- SrLa2RuO6 (space group R-3), N incorporated on the O sublattice (N_O), 1 out of 24: hybrid DFT (HSE06) calculated maximum bandgap in the neighbourhood of the Fermi energy 1.804 eV, calculated ε(lowest unoccupied) − ε(highest occupied) 1.804 eV, net spin magnetization integrated over the cell 9 μB, largest single-site spin moment (m_max) 1.520 μB
- RbICl6 (space group C2/m), Br incorporated on the Cl sublattice (Br_Cl) (site 1 of 2), 1 out of 24: DSH (remark: doubtful: the cells may differ in a second way, such as a distortion that only some of them made, so their differences needn't come from the stated change) calculated maximum bandgap in the neighbourhood of the Fermi energy 3.479 eV, calculated ε(lowest unoccupied) − ε(highest occupied) 3.479 eV
- Ga4Al4Se7S (space group P3m1): HSE06+D3(BJ) calculated maximum bandgap in the neighbourhood of the Fermi energy 1.782 eV, calculated ε(lowest unoccupied) − ε(highest occupied) 1.782 eV
- X2-Sc2SiO5 (space group C2/c), neutral interstitial He (He_i), 32-atom supercell: hybrid DFT (HSE06) calculated maximum bandgap in the neighbourhood of the Fermi energy 6.378 eV, calculated ε(lowest unoccupied) − ε(highest occupied) 6.378 eV
- TiSiC2 (space group P-4m2): DSH calculated maximum bandgap in the neighbourhood of the Fermi energy 1.661 eV, calculated ε(lowest unoccupied) − ε(highest occupied) 1.661 eV
- Ba4Zr3O10 (space group I4/mmm), Br incorporated on the O sublattice (Br_O) (site 3 of 4), 1 out of 20: hybrid DFT (HSE06) calculated maximum bandgap in the neighbourhood of the Fermi energy 4.451 eV, calculated ε(lowest unoccupied) − ε(highest occupied) 0.000 eV
- MgCdSi2P4 (space group I-4), Ge incorporated on the Si sublattice (Ge_Si) (site 1 of 2), 1 out of 8: rSCAN calculated maximum bandgap in the neighbourhood of the Fermi energy 1.708 eV, calculated ε(lowest unoccupied) − ε(highest occupied) 1.708 eV
- GaPSe4 (space group P-42c), As substituting for Se, 1 in 32: HSE06+D3 calculated maximum bandgap in the neighbourhood of the Fermi energy 1.151 eV, calculated ε(lowest unoccupied) − ε(highest occupied) 0.959 eV, net spin magnetization integrated over the cell 1 μB, largest single-site spin moment (m_max) 0.169 μB
- KInCl3 (space group R3), Ga incorporated on the In sublattice (Ga_In) (site 1 of 2), 1 out of 8: DFT (PBEsol) calculated maximum bandgap in the neighbourhood of the Fermi energy 1.757 eV, calculated ε(lowest unoccupied) − ε(highest occupied) 1.757 eV
- LaPtI, sheet: HISS calculated maximum bandgap in the neighbourhood of the Fermi energy 1.478 eV, calculated ε(lowest unoccupied) − ε(highest occupied) 1.478 eV
- NaAcFeH6 (space group P3m1), neutral Ac vacancy defect (Vac_Ac), 54-atom supercell: DSH calculated maximum bandgap in the neighbourhood of the Fermi energy 4.449 eV, calculated ε(lowest unoccupied) − ε(highest occupied) 4.449 eV, net spin magnetization integrated over the cell 3 μB, largest single-site spin moment (m_max) 1.043 μB
- KCeSiS4 (space group P21/m): hybrid DFT (HSE06) (remark: doubtful) calculated maximum bandgap in the neighbourhood of the Fermi energy 3.112 eV; vs measured: optical gap 2.68 eV (powder, diffuse reflectance)
- Ag2InGaSe2Te2 (space group C2), Br incorporated on the Se sublattice (Br_Se), 1 out of 8: r2SCAN+rVV10 calculated maximum bandgap in the neighbourhood of the Fermi energy 0.535 eV, calculated ε(lowest unoccupied) − ε(highest occupied) 0.000 eV
- Sr4HfCoO8 (space group Cmmm): DFT (r2SCAN) (remark: doubtful) calculated maximum bandgap in the neighbourhood of the Fermi energy 0.655 eV, calculated ε(lowest unoccupied) − ε(highest occupied) 0.655 eV
- Mg3ZnO4 (space group C2/c): hybrid DFT (HSE06) calculated maximum bandgap in the neighbourhood of the Fermi energy 5.144 eV, calculated ε(lowest unoccupied) − ε(highest occupied) 5.144 eV
- NaBaHgBi (space group F-43m), neutral Ba self-interstitial (Ba_i), 32-atom supercell: hybrid DFT (HSE06) calculated maximum bandgap in the neighbourhood of the Fermi energy 0.607 eV
- B-V2O5: DD-r2SCANH calculated maximum bandgap in the neighbourhood of the Fermi energy 2.801 eV, calculated ε(lowest unoccupied) − ε(highest occupied) 2.801 eV; vs measured: V2O5 (orthorhombic Pmmn): optical gap 2.08 eV (powder, 300 K, UV-vis diffuse reflectance)
- BeSnPAs (space group I212121), Ge substituting for Sn, 1 in 8: DD-PBE0 calculated maximum bandgap in the neighbourhood of the Fermi energy 1.186 eV, calculated ε(lowest unoccupied) − ε(highest occupied) 1.186 eV
- InAlAsSb (space group P3m1), neutral In antisite on the As site (In_As), 36-atom supercell: r2SCANh (remark: doubtful) calculated maximum bandgap in the neighbourhood of the Fermi energy 0.364 eV, calculated ε(lowest unoccupied) − ε(highest occupied) 0.364 eV, net spin magnetization integrated over the cell 2 μB
- CsSrBiBr6 (space group P312), neutral Bi antisite on the Br site (Bi_Br), 27-atom supercell: hybrid DFT (HSE06) calculated maximum bandgap in the neighbourhood of the Fermi energy 1.864 eV, calculated ε(lowest unoccupied) − ε(highest occupied) 1.864 eV, net spin magnetization integrated over the cell 2 μB, largest single-site spin moment (m_max) 1.000 μB
- rhombohedral Bi2Te3 (space group R-3m), Se substituting for Te (6-fold site), 1 in 21: r2SCAN+D3(BJ)-ATM calculated maximum bandgap in the neighbourhood of the Fermi energy 0.698 eV, calculated ε(lowest unoccupied) − ε(highest occupied) 0.698 eV; vs measured: undoped Bi2Te3 (rhombohedral tetradymite, R-3m): band gap 0.15 eV (spectroscopy)
- ilmenite-type ZnTiO3 (space group R-3): r2SCANh calculated maximum bandgap in the neighbourhood of the Fermi energy 4.380 eV, calculated ε(lowest unoccupied) − ε(highest occupied) 4.380 eV; vs measured: band gap 3.1 eV
- BeZn3Se4 (space group P-43m), Cu incorporated on the Zn sublattice (Cu_Zn), 1 out of 12: r2SCAN+rVV10 calculated maximum bandgap in the neighbourhood of the Fermi energy 2.093 eV, calculated ε(lowest unoccupied) − ε(highest occupied) 0.000 eV
- BaMnCO3F2 (space group P63/m), Cl substituting for O, 1 in 18: DFT (PBEsol) calculated maximum bandgap in the neighbourhood of the Fermi energy 0.926 eV, calculated ε(lowest unoccupied) − ε(highest occupied) 0.926 eV